First-principles data

When I₆IrLiRb₂ (P3̄m1, #164) (at a pressure of 2 GPa) is calculated with r2SCAN, the average volume per atom is 34.3 Å^3/atom.

We ran SevenNet-l3i5 (machine-learned potential) on NbO₇Sn₂Ta (Cm, #8) and found that its average volume per atom is 14.2 Å^3/atom.

When Li2HfZn3 (P4/mmm) is calculated with mBEEF (remark: doubtful: the cell isn't fully relaxed), the average volume per atom is 15.3 Å^3/atom.

We ran PBEsol on Al₂Sc₂Zr (I4/mmm, #139) and found that its average volume per atom is 20.0 Å^3/atom.

We ran PET-OMat-S (machine-learned potential) on Ba3V2O8 (R-3m) (-1.5% biaxial strain in the (0001) plane) and found that its average volume per atom is 16.4 Å^3/atom. When unstrained Ba3V2O8 (R-3m) is measured, the volume is 15.79 Å³/atom (diffraction).

We ran optPBE-vdW on AgPt (P3̄m1, #164) and found that its average volume per atom is 16.7 Å^3/atom.

We ran HSE06 on ordered Zn₀.₂Cd₀.₈S₀.₄Se₀.₆ (R3m, #160) (-2% (0001) biaxial strain) and found that its average volume per atom is 25.8 Å^3/atom.

When CsI₆Nb (R3̄m, #166) is calculated with WC, the average volume per atom is 46.6 Å^3/atom.

We ran BLYP on CsInO₈W₂ (P3̄m1, #164) and found that its average volume per atom is 22.7 Å^3/atom.

We ran MS1 on C40 CrSi2 (P6222) and found that its average volume per atom is 11.7 Å^3/atom. In the lab, it shows a volume of 12.02 Å³/atom (diffraction).

We ran PBEsol on C₂Mg (P4₂/mnm, #136) (+1% (001) biaxial strain) and found that its average volume per atom is 12.7 Å^3/atom.

When L12 CrPt₃ (Pm3̄m, #221) is calculated with MACE-MPA-0 (machine-learned potential), the average volume per atom is 15.1 Å^3/atom. In the lab, it shows a volume of 14.52 Å³/atom (diffraction).